Simulation summary

Sb2Te2S [Pm] by r2SCAN+rVV10 => mass density 5.58 g/cm³, cohesive energy of the solid 2.90 eV atom⁻¹
ε-MoO3 by HSE => theoretical bandgap 3.29 eV [measured: MoO3 (Pnma): band gap 2.9 eV (direct)]
tetragonal CsN3 [I4/mcm] by r2SCAN+rVV10 => V/N 21.0 Å3/atom
KSnAs [P63mc] by the RPA on formation and cohesion (on PBEsol's orbitals) (remark: from white Sn) => compound formation energy from RPA total energies -0.48 eV atom⁻¹
Zn3MnS4 [I-42m] by HSE => lowering of the HSE06 energy gap when all spins are set parallel 0.35 eV, HSE06 band gap in the ferromagnetic state 2.93 eV
LiHfTiO4 [Imma], spin-restricted by r²SCAN => mass density 6.07 g/cm³, cohesive energy of the solid 6.58 eV atom⁻¹, total density of states (TDOS) at EF 0.336 per eV per atom
LaRhTe [P63/mmc] by r²SCAN => V/N 24.6 Å3/atom
K2CaSnTe4 [I-42m] by r2SCAN+rVV10 => Debye velocity vD 1.49 km/s, maximum sound velocity over all directions 3.47 km/s, slowest speed of sound in any crystal direction 1.06 km/s, longitudinal acoustic impedance of the polycrystalline aggregate 11.7 MRayl, κ_min (Cahill, 300 K) 0.27 W/mK
Heusler Rh2TiSn by GGA-PBE => mass density 9.64 g/cm³, formation energy ΔEcp relative to the most competing phases 11 meV atom⁻¹, cohesive energy of the solid 5.62 eV atom⁻¹, total density of states (TDOS) at EF 1.33 per eV per atom
Ba2VSi2O7Te [Pba2] by r2SCAN+U => modulus of elasticity in shear 50 GPa, Young modulus 126 GPa
CuCd2(PO4)2 [P-1] by GGA-PBEsol => largest transfer integral within the frontier d-band manifold 0.029 eV, spread of the on-site energies of the frontier d orbitals 0.00 eV, bandwidth W of the frontier d band 0.21 eV, dimensionality of the network of ions linked by large transfer integrals 2
V2O5 [Cc] by r2SCAN+rVV10 => net spin moment 0.00 μB per atom
(C3H3N3)2(I2) [C2/m] by r2SCAN+D4 => V/N 14.9 Å3/atom
ordered In0.25Ga0.75N [Pmn21] by HSE => ΔEf -0.38 eV atom⁻¹
LiCaSb [P63mc] by HSE => theoretical bandgap 0.94 eV
CuBe [Pm-3m] by r2SCAN+rVV10 => V/N 9.5 Å3/atom [measured: volume 9.82 Å³/atom (diffraction)]
PbBiO2F [Pmn21] by r²SCAN => V/N 17.6 Å3/atom
LaF3 [P63/mmc] by r²SCAN => mass density 5.92 g/cm³, formation energy ΔEcp relative to the most competing phases 19 meV atom⁻¹, cohesive energy of the solid 6.13 eV atom⁻¹ [measured: LaF3 (P-3c1): density 6 g/cm³, cohesive energy 6.13 eV per atom (heats of formation)]
Hf6W2C7 [P-3m1] by r²SCAN => mass density 13.55 g/cm³, formation energy ΔEcp relative to the most competing phases 49 meV atom⁻¹, cohesive energy of the solid 8.00 eV atom⁻¹, total density of states (TDOS) at EF 0.19 per eV per atom
Ti10Al9 [I4/mmm] by r²SCAN => ΔEf -0.42 eV atom⁻¹
Lu4Ni2C5 [Pmm2] by r²SCAN => ΔEf -0.51 eV atom⁻¹
Er7Ru2Po2 [Imm2] by r²SCAN => mass density 10.13 g/cm³, formation energy ΔEcp relative to the most competing phases -12 meV atom⁻¹, total density of states (TDOS) at EF 0.52 per eV per atom
CaFeVO5 [P-1] by r²SCAN => highest magnetic moment on any atom 3.65 Bohr magnetons, magnetic polarization J 0.00 T, energy of the lowest non-ferromagnetic order relative to the ferromagnetic state -231 meV per magnetic atom
Sc2(SO3)3 [P63/m] by r²SCAN => theoretical min. direct gap 3.95 eV
Tb2Ir2CuB [C2/m] by the learned potential PET-OMat, at its own relaxed structure and not DFT's => mean atomic volume of the MLFF-optimized structure 16.08 Å3/atom, MLFF-predicted E_form after MLFF relaxation -0.391 eV atom⁻¹, machine-learned force field energy above the hull of competing phases at MLFF-optimised geometries 271 meV atom⁻¹
Fe15Si8O32 [C2/m] by r2SCAN+U => ΔEf -2.20 eV atom⁻¹
CdMn3O4 [I-42m] by r2SCAN+U => V/N 14.0 Å3/atom
KBO2 [Cmc21] by HSE => ΔEf -2.32 eV atom⁻¹ [measured: KBO2 (R-3c): formation enthalpy -994.96 kJ/mol (298 K)]
Cs2CdTcCl6 [Fm-3m] by HSE => theoretical min. direct gap 1.93 eV
NaClF2 [R-3m] by GGA-PBE => ΔEf -1.62 eV atom⁻¹
Nb2CuGa3 [P63/mmc] by r²SCAN => V/N 14.8 Å3/atom
ordered Ga0.5Al0.5Te [Pna21] by HSE => theoretical bandgap 1.50 eV